ordered InP0.5As0.5 in R3m
functional: r2SCAN
heat of formation: -0.38 eV/atom

zirconium monosilicide (ZrSi) in Fm-3m
functional: PET-OMat-S (machine-learned potential)
heat of formation: -0.70 eV/atom
experiment: ZrSi (FeB type, Pnma): formation enthalpy = -37 kcal/mol, or -0.802 eV/atom (298 K)

ordered Si2.5Ge0.5C2 in Cm
functional: PET-OMAD-S (machine-learned potential)
heat of formation: -0.02 eV/atom

HfWSi in F-43m
functional: PBEsol
heat of formation: 0.55 eV/atom

aluminum antimonate (AlSbO4) in P3121
functional: SevenNet-0 (machine-learned potential)
heat of formation: -1.93 eV/atom

ordered CsIn0.5Al0.5H3 in Fm-3m
functional: revPBE
heat of formation: -0.02 eV/atom

Ni3In4 in I4/mmm
functional: PBEsol
heat of formation: 0.03 eV/atom

Ba3SnNb2O9 in P-3m1
functional: PBE
remark: doubtful: it includes the strain energy of another functional's geometry
heat of formation: -2.61 eV/atom

TlFeNbO4 in P4322
functional: PBE+U
heat of formation: -2.09 eV/atom

TiGeO4 in Cmmm
functional: r2SCAN
heat of formation: -2.56 eV/atom

HfWO4 in Pc
functional: MS2
remark: doubtful: it includes the strain energy of another functional's geometry
heat of formation: -2.49 eV/atom

Na2Fe2O3F2 in C2/m
functional: PBE+U
heat of formation: -2.10 eV/atom

SnSi5 in P3m1
functional: revPBE
remark: doubtful: it includes the strain energy of another functional's geometry
heat of formation: 0.12 eV/atom

GeInGa3Te7 in P3m1
functional: LDA
remark: doubtful: it includes the strain energy of another functional's geometry
heat of formation: -0.18 eV/atom

GePbCSn in P3m1
functional: r2SCAN+rVV10
remark: doubtful: it includes the strain energy of another functional's geometry
heat of formation: 0.77 eV/atom

YSc2Al2N5 in I4mm
functional: PET-MAD-S 1.6 (machine-learned potential)
heat of formation: -1.63 eV/atom

Sc3InGa2N6 in P3m1
functional: r2SCAN+rVV10+SOC
heat of formation: -1.19 eV/atom

CsRbNaScF6 in P4/nmm
functional: PET-MAD-S 1.6 (machine-learned potential)
heat of formation: -3.62 eV/atom

CsFe2F7 in I4/mcm
functional: PBE+U
heat of formation: -2.79 eV/atom

TiSiC2 in Pm
functional: PET-OMat-S (machine-learned potential)
heat of formation: -0.11 eV/atom

GeSi2 in P3m1
functional: PBEsol
heat of formation: 0.01 eV/atom

Al2Au in I4/mcm
functional: LDA
remark: doubtful: it includes the strain energy of another functional's geometry
heat of formation: -0.27 eV/atom
experiment: Al2Au (Fm-3m): formation enthalpy = -30.2 kcal/mol (298 K)

HfTi2MoSi4 in Pmmm
functional: LAK
remark: doubtful: it includes the strain energy of another functional's geometry
heat of formation: -0.28 eV/atom

ordered Ga0.5Al0.5Sb0.25P0.25As0.5 in Aem2
functional: r2SCAN
heat of formation: -0.45 eV/atom

SrGaAlTe4 in I222
functional: PBE
heat of formation: -0.78 eV/atom

cubic molybdenum monocarbide
functional: PBE
heat of formation: 0.10 eV/atom
experiment: MoC (phase not stated): formation enthalpy = -8.368 kJ/mol (298 K)

Cu3Bi2 in P-3m1
functional: PET-OMAD-S (machine-learned potential)
heat of formation: 0.11 eV/atom

CdBa2Ca2Pd3O8 in P4/mmm
functional: PBEsol
heat of formation: -1.68 eV/atom

strontium chromate (SrCrO4) in I41/amd
functional: PBEsol
heat of formation: -2.47 eV/atom
experiment: SrCrO4 (monoclinic, P21/c): formation enthalpy = -1435 kJ/mol

theta-dinickel silicide
functional: rev-vdW-DF2
heat of formation: -0.50 eV/atom
experiment: Ni2Si (Pnma): formation enthalpy = -141 kJ/mol, or -0.486 eV/atom (thermochemical value of Oelsen and Samson-Himmelstjerna)

ordered Cd0.5Zn0.5Te in R-3m
functional: PBEsol+D3(BJ)
remark: doubtful: it includes the strain energy of another functional's geometry
heat of formation: -0.13 eV/atom

FePtNi in Imm2
functional: WC
remark: doubtful: it includes the strain energy of another functional's geometry
heat of formation: -0.16 eV/atom